Calculated properties

Within DFT-LDA, Cu2 Pt1 (space group P-3m1, #164) is found to have a calculated band gap of 0.0 eV.
Mo1 S2 Te2 W1 (space group Cm, #8) (-0.75% biaxial strain in the (100) plane) was studied in DFT-LDA, where its calculated band gap equals 1.0 eV.
Fe1 Mn1 Ni3 Pd3 (space group P-4m2, #115) (-2.4% biaxial strain in the (100) plane) was studied in DFT (PBEsol), where its calculated band gap equals 0.0 eV.
Al1 B12 C2 (space group R-3m, #166) was studied in DFT (PBEsol), where its calculated band gap equals 0.0 eV.
Within B3LYP, Ba2 O6 Sc1 Ta1 (space group Pmm2, #25) (-3% biaxial strain in the (010) plane) is found to have a calculated band gap of 2.7 eV. Measurements on unstrained Ba2 O6 Sc1 Ta1 (Fm-3m) find a band gap of 4.66 eV (powder, diffuse reflectance).
Within HSE06@PBE, Cl12 In1 K4 Ta1 (space group R-3m, #166) (-3% biaxial strain in the (0001) plane) is found to have a calculated band gap of 2.9 eV.
CuSbS2 (space group C2/c) was studied in DFT (r2SCAN), where its calculated band gap equals 1.2 eV. In experiments on CuSbS2 (Pnma), the optical gap is 1.4 eV (taken as an indirect edge, at an unstated temperature, by diffuse reflectance, on a powder).
Within PBEsol0, ordered Mg0.5Zn0.5O (space group P-4m2, #115) (-3% biaxial strain in the (001) plane, other dimensions held) is found to have a calculated band gap of 4.6 eV. Experimentally, Mg0.5Zn0.5O (alloy, P63mc) has a band gap of 4.5 eV (film).
cubic BaTiO3 (space group Pm-3m) was studied in WC, where its calculated band gap equals 1.7 eV. In experiments on it, the band gap is 3.41 eV (thermal gap from high-temperature equilibrium conductivity (above 600 C), conductivity minimum vs PO2).
Within HSE06@PBE, O6 Sn1 Sr2 Zr1 (space group Pmm2, #25) is found to have a calculated band gap of 4.4 eV.
Within HSE06@PBE, F6 Ge1 K1 Na1 (space group F-43m, #216) (-1.5% biaxial strain in the (001) plane) is found to have a calculated band gap of 8.1 eV.
Within HSE06@PBE, Ba3Hf2SnO9 (space group P-3m1) is found to have a calculated band gap of 6.2 eV.
Br4 Cu1 Sb1 (space group P2/m, #10) (at 1 GPa) was studied in DFT-LDA, where its calculated band gap equals 0.8 eV.
Within DFT (PBE), Nb1 Ru2 Ti1 (space group Fm-3m, #225) (at 10 GPa) is found to have a calculated band gap of 0.0 eV.
tantalum pentoxide (space group Cmmm, #65) (started as P2/m) was studied in WC, where its calculated band gap equals 2.1 eV. In the lab, Ta2O5 (phase not stated) shows a band gap of 4.0 eV (n-type).
Within SCAN, Al2 B2 N3 P1 (space group Pmm2, #25) (at 1 GPa) is found to have a calculated band gap of 1.8 eV.
Within HSE06@PBE, CdZn3STe3 (space group Pm) (+2% biaxial strain in the (001) plane) is found to have a calculated band gap of 1.5 eV.
Al2 Ge1 O7 Si1 (space group Cm, #8) (-1.5% biaxial strain in the (001) plane) was studied in HSE06@PBE, where its calculated band gap equals 5.6 eV.
Within hybrid DFT (HSE06), alpha-cuprous aluminum tetrachloride is found to have a calculated band gap of 4.5 eV. Measurements on it find an optical gap of 4.39 eV (powder, diffuse reflectance).
Bi2 O6 Pb1 Zn1 (space group R3, #146) was studied in DFT-LDA, where its calculated band gap equals 1.7 eV.
BiSbO4 (space group Cmmm) was studied in GW (G0W0@PBE), where its calculated band gap equals 1.9 eV.
Within DFT-LDA, Sr3Hf3In2C2 (space group P-4m2) is found to have a calculated band gap of 0.0 eV.
Ge1 Hg1 N1 P1 (space group P-6m2, #187) (on the lattice of HgSiNP) was studied in DFT-LDA, where its calculated band gap equals 0.0 eV.
Cd1 Hf2 (space group I4/mmm, #139) was studied in RPBE, where its calculated band gap equals 0.0 eV.
A sheet of NbMo2S3Se3 was studied in DFT (PBE), where its calculated band gap equals 0.0 eV.
A two-dimensional (2D) nanosheet of Bi1 Cl4 Li1 was studied in DFT (PBEsol), where its calculated band gap equals 2.8 eV.
Within PBEsol0, Sc2Ge2Se5 (space group P-3m1) is found to have a calculated band gap of 1.8 eV.
Within BLYP, Zn3S2Se (space group P3m1) is found to have a calculated band gap of 1.8 eV.
Within DFT (PBEsol), Cl1 F1 Pb1 (space group P6_3/mmc, #194) (+0.5% uniaxial strain along [0001]) is found to have a calculated band gap of 3.3 eV. In the lab, unstrained Cl1 F1 Pb1 (P4/nmm) shows an optical gap of 4.59 eV (single crystal, transmission edge).
Within DFT (PBE), ordered Sn0.5Ge0.5 (space group P6_3mc, #186) (+1.6% uniaxial strain along [11-20]) is found to have a calculated band gap of 0.0 eV.
NaCl-type indium antimonide (-1% uniaxial strain along [111]) was studied in PW91, where its calculated band gap equals 0.0 eV. As measured, unstrained InSb (sphalerite, F-43m) has a band gap of 0.18 eV (at Γ).
Within DFT-LDA, Co3 Ni2 Si10 (space group C2/m, #12) (+2% uniaxial strain along [001], other dimensions held) is found to have a calculated band gap of 0.0 eV.